Calculated properties

| compound | space group | case | functional | result |
|---|---|---|---|---|
| BeMgK₂P₂ | Ibam | - | HSE06 with spin-orbit coupling | minimum direct gap minus fundamental gap from HSE06 with spin-orbit coupling 0.04 eV; SOC-induced band gap narrowing (HSE06) 0.01 eV |
| Ca3Y3Ir4Ge2Si4 | Amm2 | - | r2SCAN | formation energy -0.96 eV per atom |
| Al₆Ni₅ | Immm | - | r2SCAN | majority-minus-minority spin polarisation of the current 0.00 %; ħω_p (minimum over directions) 4.36 eV; maximum plasma frequency over all directions 5.55 eV; resistivity × mean free path (ρλ) 11.4 10⁻¹⁶ Ω m²; best-axis ρλ product 9.6 10⁻¹⁶ Ω m²; product of bulk resistivity and mean free path along the least favourable axis 14.2 10⁻¹⁶ Ω m² |
| LiZr2N3 | Immm | (103) surface | r2SCAN | specific surface energy 1.26 J/m^2 |
| AlMg₂Sr₂LiN₄ | P2₁/c | pH: 7 | a Pourbaix diagram (r2SCAN, with tabulated energies of ions and oxides) | Pourbaix decomposition energy at pH 7 and 1.23 V 3.60 eV per atom; proportion of atoms other than O and H forming aqueous or gaseous species at 1.23 V and pH 7 90 %; volume ratio of oxygen-containing solid products to the parent phase at pH 7 and 1.23 V 0.3 |
| NbSi | Pnma | - | r2SCAN | formation energy -0.59 eV per atom |
| La₃N₄H₃ | Fm3̄m | - | r2SCAN | elastic shear modulus 52 GPa; E 133 GPa |
| spinel zinc indate | - | - | r2SCAN | volume 12.7 Å³ per atom |
| Cd₂Si₂SbAs₃ | C2 | - | r2SCAN+rVV10 | compression modulus 65 GPa |
| InZnAsSe₃(010) slab | Pmn2₁ | - | r2SCAN+rVV10 | specific surface energy 0.40 J/m^2 |
| Rh₈CsSb₅ | P4/mmm | - | r2SCAN | formation energy -0.42 eV per atom |
| W₂HgSe₂S₂ | R3̄m | - | r2SCAN | total magnetic moment per atom 0.00 μB per atom |
| Mn₆Sr₅NaO₁₈ | P6₃ | - | r2SCAN | formation energy -2.46 eV per atom |
| indium digermanate | P2₁/c | - | an optimally tuned hybrid (PBE-based) | optimally tuned αSR 27.1 %; Wannier spread Ω of the orbital used for tuning 0.96 Å² |
| Al₆Mo₃Si₄ | P6₃/mmc | - | r2SCAN | elastic shear modulus 70 GPa; E 180 GPa |
| OsIr2 | Immm | (031) surface | RPBE | DFT (RPBE) adsorption energy for N* -0.49 eV; DFT (RPBE) adsorption energy for O* 0.33 eV; RPBE adsorption energy of N relative to that of O -0.82 eV |